Computed values

Within GGA-PBE, a (010)-oriented slab of NbMn (about 11 Å thick ({110} on the underlying cubic axes), with Fe for the outermost Mn) is found to have a magnetic moment of 0.41 μB per atom.

Within GGA-PBE, a (10$\bar{1}$0)-oriented slab of TaN (about 8 Å thick, with V for the outermost Ta) is found to have a magnetic moment of 0.24 μB per atom.

MgZr(11$\bar{2}$0) (#166) (9.1 Å film) was studied in optB88-vdW (remark: doubtful: it includes the strain energy of another functional's geometry), where its γ$_{surf}$ equals 1.36 J/m².

Neutral Cd$_\text{Zn}$ in MgCd$_2$ZnTe$_4$ (#1) (32-atom cell) was studied in PBE0@PBE, where its computed max. energy gap near E$_F$ equals 2.488 eV and its computed E$_{gap}$ (HOMO-LUMO) equals 2.488 eV.

L12 FeCu$_3$ was studied in GGA-PBEsol (remark: not the ground state), where its E$_f$ equals 0.24 eV atom⁻¹.

InAlS$_3$ (#161) was studied in PET-OMat-S (machine-learned potential) (remark: without LO-TO splitting), where its highest phonon wavenumber at q = 0 (without LO–TO splitting) equals 348 cm^-1.

Within WC, a (10$\bar{1}$0)-oriented slab of MnSb (about 10 Å thick) is found to have an electronic DOS in a window of about ±0.2 eV centered on the Fermi energy of 0.638 states/eV per atom, a spin polarisation in the vicinity of the Fermi level of 8.01 % and a maximum spin magnetic moment on a single atom of 3.213 Bohr magnetons.

Within SevenNet-0 (machine-learned potential), BaGa$_4$Sn (#156) is found to have a Voigt–Reuss–Hill shear modulus of 5.05 GPa, an E$_{VRH}$ of 14.44 GPa, a maximum zone-centre phonon frequency ω$_{max}$ of the modelled cell of 133.5 cm^-1, a BaSn$_5$–BaGa$_5$ mixing energy (P6/mmm endmembers as reference) of 16.16 meV atom⁻¹, a Poisson's ratio (Hill) of 0.429 and a polycrystalline P-wave velocity of 2.623 km s⁻¹.

Within PET-OMat-S (machine-learned potential), Li$_6$Sb$_2$Se$_5$S (#1) is found to have an E$_f$ of -0.88 eV atom⁻¹.

Within HSE06@PBE, CaMgC$_4$ (#8) is found to have a computed energy band gap of 3.39 eV.

Zr$_\text{Ta}$ in TaWSi$_4$ (#12) (1 in 6) was studied in GGA-PBE, where its energy of substitution equals 0.29 eV.

Within HSEsol, Cl$_\text{S}$ (site 1 of 4) in HfSnS$_4$ (#156) (1 in 16) is found to have a computed max. energy gap near E$_F$ of 1.538 eV and a computed E$_{gap}$ (HOMO-LUMO) of 0.000 eV.

A two-dimensional crystal of ZrTi$_2$SnTe$_8$ (#10) (3 layers) was studied in r²SCAN, where its electronic DOS in a window of about ±0.2 eV centered on the Fermi energy equals 0.379 states/eV per atom.

The (100) surface of Sb2POCl (P4/nmm) (7.8 Å film) was studied in PBE+D3(BJ) (remark: doubtful: it includes the strain energy of another functional's geometry), where its γ$_{surf}$ equals 0.56 J/m².

O substituting for H (2-fold site) in K2MgH4 (I4/mmm) (under +3.6% of biaxial strain in the (001) plane, 5% O) was studied in MS2, where its net spin magnetisation per cell equals 1 Bohr magnetons and its maximum spin magnetic moment on a single atom equals 0.395 Bohr magnetons.

Neutral In$_\text{Ga}$ (site 7 of 7) in InGa$_7$Se$_8$ (#156) (48-atom cell, from the pure elements) was studied in PET-OMat-S+D3(BJ) (machine-learned potential), where its formation energy equals 0.21 eV.

Within HSE, rock salt BaTe(110) (4.9 Å film) is found to have a computed energy band gap of 3.11 eV.

CsCl-type MgPd (Pm-3m) was studied in GGA-PBE, where its average volume per atom equals 16.1 Å^3/atom. Measurements on MgPd (Pm-3m) find a volume of 15.19 Å³/atom (diffraction).

W$_3$MoTe$_8$ (#6) was studied in PBE+D3(BJ), where its electronic DOS in a window of about ±0.4 eV centered on the Fermi energy equals 0.307 states/eV per atom.

LaB$_5$P(110) (#99) (5.9 Å film) was studied in revPBE, where its electronic DOS in a window of about ±0.2 eV centered on the Fermi energy equals 0.352 states/eV per atom.

Within MACE-MPA-0 (machine-learned potential), the (10-10) surface of wurtzite CdS (P63mc) (10.9 Å film) is found to have a γ$_{surf}$ of 0.29 J/m².

A two-dimensional crystal of BiSbSeTe$_2$ (#12) (3 layers) was studied in PBE+D3, where its m$_h$* (harmonic average over directions) equals 2.578 m_e.

Y$_2$HfO$_5$(001) (#63) (5.4 Å film) was studied in GGA-PBEsol, where its ionisation energy equals 4.08 eV.

CsSbF$_6$(11$\bar{2}$0) (#148) (12.2 Å film) was studied in GGA-PBE, where its electron affinity equals 4.45 eV.